First-principles data

Within r2SCAN+D3(BJ), ordered GeS0.8Se1.2 (No. 156) is found to have a ΔHf of -0.22 eV atom⁻¹.

Within HSE06+D3, C30H18 (No. 14) (at 4 GPa) is found to have an a-axis lattice constant of 8.949 Å, a lattice constant b of 13.86 Å, a lattice constant c of 6.220 Å, a ρ of 1.659 g/cm3, a mean nearest-neighbour (NN) spacing of 1.157 Å and a shortest C–X distance (X in the first shell) of 1.075 Å. Measurements on C30H18 (P21/c) find a = 9.315, b = 14.983, c = 6.506 Å (single crystal, 100 K, single-crystal diffraction, on the paper's own axes).

Within r2SCAN, MgZnPb2P4O16 (No. 12) is found to have a ΔHf of -2.12 eV atom⁻¹.

Within r2SCAN, FeCr2Te4 (No. 12) is found to have a density of states within about 0.2 eV of the Fermi energy of 0.298 states/eV per atom, a spin polarization P close to the Fermi level of 21.34 % and a largest atomic spin magnetic moment of 3.283 μ_B.